compound & space group & case & theory & remark & result & observed \\
\hline
Fe₂PtNi & #65 & under biaxial strain of +3% in the (010) plane & DFT (LDA) & - & density of states within about 0.2 eV of the Fermi level 0.706 states/eV per atom; mean Fermi velocity 3.664 10⁵ m/s; spin polarisation near the Fermi level -41.11 %; largest spin moment on one atom 2.625 μB; mean in-plane stress, positive in tension 9.449 GPa & - \\
HfV2Nb2N5 & R3m & - & LAK & doubtful: it includes the strain energy of another functional's geometry & formation energy -1.17 eV per atom & - \\
MoS2 & - & sheet, -0.8% biaxial strain in its plane & DFT-PBE & - & electron affinity 4.06 eV & - \\
ordered MoSe₀.₂₅Te₁.₇₅ & #6 & under biaxial strain of +1.5% in the (001) plane & rev-vdW-DF2 & - & volume 25.3 Å³ per atom & - \\
CoPdSi₂Ge₂ & #166 & - & DFT-PBE & - & volume 15.8 Å³ per atom & - \\
ordered In₀.₅Al₀.₅Sb & #187 & - & LAK & - & density of states within about 0.2 eV of the Fermi level 0.641 states/eV per atom; mean Fermi velocity 5.631 10⁵ m/s & - \\
SiC2 & P-3m1 & +1% biaxial strain in the (0001) plane & Tersoff (force field) & - & energy relative to the unstrained cell 29.48 meV/atom; mean in-plane stress, positive in tension 32.77 GPa & - \\
Ti & #191 & - & GFN1-xTB (tight binding) & - & volume 18.3 Å³ per atom & Ti (P63/mmc): volume = 17.64 Å³/atom (diffraction) \\